Simulation summary

Formula; Space group; Theory; Remark; Result; expt.
Hg₂OCl; C2/c, no. 15; r2SCAN+rVV10; -; E_f -0.60 eV/atom; -
V₄Cu₃RbO₁₂; Im3̄, no. 204; r2SCAN; -; total magnetic moment per atom 0.00 μB per atom; -
BaNi2PtO6; P312; PBE+U; -; atomic volume 14.9 A^3/atom; -
Hg₂PrTlTe₄; P3̄m1, no. 164; r2SCAN+rVV10; -; "modulus of rigidity (G) 11 GPa; tensile modulus 29.9 GPa"; -
Al₂La₂SeS₅; Pmc2₁, no. 26; PBE; -; "crystallographic density D_x 4.42 g/cc; energy above the lowest-energy combination of other phases 64 meV per atom; cohesive energy of the solid 4.90 eV/atom"; -
(C₃H₇N₂S₃)(SCN); P1, no. 1; r2SCAN+D4; -; total magnetic moment per atom 0.00 μB per atom; -
SnAg₂RaSe₄; I222, no. 23; HSE06; -; calculated E_g 1.00 eV; -
AgCs₂PS₄; I4̄, no. 82; r2SCAN+rVV10; -; atomic volume 28.7 A^3/atom; -
Na2BeP2; P-421m; r2SCAN+rVV10; -; E_f -0.43 eV/atom; -
ordered TlI₀.₅Br₀.₅; Fm3̄m, no. 225; rev-vdW-DF2; -; E_f -0.73 eV/atom; -
Cr2V3O6; C2; r2SCAN+U; -; total magnetic moment per atom 0.00 μB per atom; -
Be₅Re₃Hf₄; P6₃/mmc, no. 194; r2SCAN; -; E_f -0.23 eV/atom; -
CrCsI₃; C2/c, no. 15; PBE; -; atomic volume 42.3 A^3/atom; -
Hg₂Ho; P6̄2m, no. 189; PBEsol; 4f levels left out; calculated E_g 0.00 eV; -
OsTiFeO₆; P312, no. 149; r2SCAN+U; -; "maximum on-site magnetic moment 3.96 μ_B; saturation magnetisation μ_0M_s 0.25 T; energy by which FM order is favored over the best competing order 64 meV per magnetic atom"; -
KAuTe; Pmma; rev-vdW-DF2; -; energy above the lowest-energy combination of other phases 31 meV per atom; -
Na₄OBr₂; I4/mmm, no. 139; the RPA on the volume (on PBEsol's orbitals); -; RPA equilibrium volume 21.18 A^3/atom; volume 21.77 Å³/atom (diffraction)
AlSi2N3H2; Cmc21; PBE; -; E_f -0.72 eV/atom; -
Gd2CuSb4; P-4m2; r2SCAN+rVV10; -; total magnetic moment per atom 0.00 μB per atom; -
MnVBC; Cmcm, no. 63; r2SCAN; -; atomic volume 8.6 A^3/atom; -
Ra4PbTe5; I4/mmm; r2SCAN+rVV10; -; total magnetic moment per atom 0.00 μB per atom; -
InTlTeSe; Ima2, no. 46; rev-vdW-DF2; -; atomic volume 30.7 A^3/atom; -
Cr₂Rb₃Cl₉; R3m, no. 160; r2SCAN+U; -; "crystallographic density D_x 2.98 g/cc; energy above the lowest-energy combination of other phases 8 meV per atom"; -
ZnSrOF₂; Cmcm, no. 63; r2SCAN+rVV10; -; "crystallographic density D_x 5.32 g/cc; cohesive energy of the solid 4.66 eV/atom"; -